Computed values

Experiment gives CoP3 (Im-3) a = 7.707 Å (skutterudite, 298 K).
Q: What does PBE give for CoP3 in Im-3?
A: The lattice constant a is 7.723 Å.

In the lab, LiGaO2 (Pna21) shows a static permittivity of 8.5 (for longitudinal-wave transducer element).
Task: estimate the r²SCAN+D4 result for β-LiGaO₂.
Answer: static dielectric constant 6.5

Experimentally, MnB2 (P6/mmm) has a volume of 7.92 Å³/atom (diffraction).
Q: What does PBE give for AlB2-type MnB₂?
A: The volume is 7.7 Å³ per atom.

When ZnGeN2 (Pna21) is measured, the band gap is 3.4 eV (vapor-liquid-solid grown, photoluminescence).
Q: What does PBE0 give for orthorhombic ZnGeN2 in Pna21?
A: The computed band gap is 3.98 eV.

Task: estimate the PBEsol+U, on the crystal relaxed again in that, with a U of 3.9 eV on Mn result for tetragonal spinel Mn₃O₄.
Answer: highest phonon at Γ with LO-TO splitting 672 cm⁻¹

Q: What does HSE06 give for beta-NaBH₄ in P4₂/nmc, No. 137 (remark: in the model cell's axes, which needn't be the real crystal's)?
A: The elastic constant C11 is 39.0 GPa, the elastic constant C12 is 6.2 GPa, the elastic constant C13 is 12.6 GPa, the elastic constant C33 is 41.7 GPa, the elastic constant C44 is 9.5 GPa and the elastic constant C66 is 6.0 GPa.

When HgSe (F-43m) is measured, a = 6.08 Å (zincblende).
Task: estimate the B3LYP result for tiemannite (HgSe).
Answer: lattice constant a 6.304 Å

Task: estimate the AM05 result for alpha-VIr.
Answer: formation energy -0.52 eV per atom